Computed values

With BEEF-vdW, we obtain for monoclinic WO3 (P21/c) a lattice constant a of 7.447 Å, a lattice constant b of 7.718 Å, a lattice constant c of 10.872 Å and a cell angle β of 133.12 degrees. Experimentally, it has a = 7.297, b = 7.528, c = 7.68 Å (monoclinic, powder, P21/n setting, XRD Rietveld refinement, on the paper's own axes).
With HSE06, we obtain for Dy4GaSbS9 (Aea2) (on the r2SCAN structure) (remark: 4f levels left out) a calculated band gap of 3.1 eV. Measurements on it find a band gap of 2.58 eV (orthorhombic).